## L12 ScPd₃ (Pm3̄m)
DFT (PBE) results
average volume per atom: 16.1 A^3/atom
lab value: volume 15.50 Å³/atom (diffraction)